1. orthorhombic Ge2HfNiSi2 [F222], at 1.5 GPa: GGA-PBE theoretical energy gap 0.00 eV
2. trigonal MoN2W [P3m1], +2.4% biaxial strain in the (0001) plane, other dimensions held: r²SCAN density of states N(E) averaged over approximately EF ± 0.4 eV 0.719 states/eV per atom
3. MgCdSn2O4 [P3m1]: GGA-PBEsol theoretical energy gap 0.00 eV
4. Pt2Ni5 [R-3m], spins alternating (11-20) planes: GGA-PBEsol calculated density 13.54 g/cm^3, mean distance to the closest neighbouring atom 2.468 Å
5. trigonal NbS3TeV [P3m1]: DFT-LDA ΔHf -0.98 eV/atom
6. orthorhombic AuNiSn8 [C222], +1% biaxial strain in the (001) plane: GGA-PBE (remark: doubtful) strain energy Es 1.655 meV atom⁻¹
7. tetragonal Pb3S2Se [I4/mmm]: DFT-LDA ΔHf -0.57 eV/atom
8. MgZnO2 [P3m1], P3m1 order with 17% unlike pairs: GGA-PBE volume 12.3 A^3/atom
9. tetragonal Mg2O3Zn [I4/mmm], +1.5% biaxial strain in the (001) plane, other dimensions held: GGA-PBEsol (remark: without LO-TO splitting) highest optical phonon frequency at Γ 550 cm⁻¹
10. hexagonal MnTe [P63/mmc], at 4 GPa: HSEsol largest local spin magnetic moment μ_spin 3.488 μB [lab value: MnTe (NiAs type, P63/mmc) at ambient pressure: ordered moment 5 μB (for Mn)]
11. GaBP2 [P-6m2]: r2SCAN+SOC electron effective mass 0.14 m0
12. B2 NiAl [Pm-3m]: GGA-PBEsol volume 11.7 A^3/atom [lab value: volume 11.96 Å³/atom (diffraction)]
13. monoclinic LaNbO6Pb2 [C2/m]: GGA-PBE volume 15.9 A^3/atom
14. trigonal AlGaPb6Zr10 [P-31m], on the lattice of Zr10AlGaSn6: r²SCAN density of states N(E) averaged over approximately EF ± 0.4 eV 0.556 states/eV per atom
15. hexagonal BrPRu [P-6m2], at 1.5 GPa: r²SCAN density of states N(E) averaged over approximately EF ± 0.2 eV 0.367 states/eV per atom, near-EF spin polarization -9.15 %, largest local spin magnetic moment μ_spin 2.927 μB
16. BAlNSb [Pmm2]: GGA-PBEsol calculated density 4.973 g/cm^3, mean distance to the closest neighbouring atom 1.886 Å, a-axis length 2.762 Å, b 3.754 Å, c-axis lattice parameter 5.590 Å, average distance from the B site to its 2 nearest neighbors 1.565 Å
17. monoclinic FeLiO4Pd2 [C2/m]: PET-OMat-S (machine-learned potential) lowest zone-center optical phonon frequency (negative if imaginary) 103.2 cm⁻¹
18. tetragonal Hf4N5Ti [I4/mmm], -0.5% biaxial strain in the (001) plane: GGA-PBEsol theoretical energy gap 0.00 eV
19. 1T-TaSe2 [P-3m1], -3% biaxial strain in the (0001) plane: DFT-LDA density of states N(E) averaged over approximately EF ± 0.2 eV 0.434 states/eV per atom, mean carrier speed at the Fermi energy 6.712 10⁵ m/s, strain energy Es 23.35 meV atom⁻¹, ⟨σ∥⟩ (tension positive) -6.311 GPa
20. Ba2ZrTiO6 [Fm-3m], +1.5% uniaxial strain along [110]: PET-OMat-S+D3(BJ) (machine-learned potential) strain energy Es 2.375 meV atom⁻¹, uniaxial stress (+ tensile, − compressive) 3.644 GPa
21. AlBSb2, sheet: DFT-LDA theoretical energy gap 0.86 eV
22. tetragonal Ag2CaHfSn4 [P4/mmm], -1% uniaxial strain along [110]: GGA-PBE volume 23.3 A^3/atom
23. NbSe2, 2D form: GFN1-xTB (tight binding) density of states N(E) averaged over approximately EF ± 0.2 eV 1.600 states/eV per atom
24. tetragonal CdP4STi4 [I4/mmm], at 4 GPa: GGA-PBEsol density of states N(E) averaged over approximately EF ± 0.2 eV 0.680 states/eV per atom
25. Bi2InSbS6, sheet: GGA-PBEsol (remark: doubtful) ionization potential (IP) 6.16 eV
26. rhombohedral KNbO3 [R3m], -1% uniaxial strain along [0001]: DFT-LDA volume 12.3 A^3/atom [lab value: unstrained KNbO3 (P4mm): volume 12.98 Å³/atom (diffraction)]
27. orthorhombic Al2AsGaSb2 [Imm2], at 3 GPa: r²SCAN volume 25.9 A^3/atom
28. orthorhombic BaCaIN [Pmm2]: PBEsol+D3(BJ) density of states N(E) averaged over approximately EF ± 0.2 eV 0.115 states/eV per atom
29. ScNi6Al6 [Immm]: GGA-PBE volume 13.2 A^3/atom
30. monoclinic CaHfO8Ta2 [P2], -1.6% uniaxial strain along [001]: GGA-PBE volume 12.7 A^3/atom
31. Ba2Sc2CAs2 [P-6m2]: SevenNet-l3i5 (machine-learned potential) ΔHf -0.49 eV/atom
32. tetragonal IrNi2Si6 [I4/mmm], at 4.5 GPa: GGA-PBE density of states N(E) averaged over approximately EF ± 0.2 eV 0.175 states/eV per atom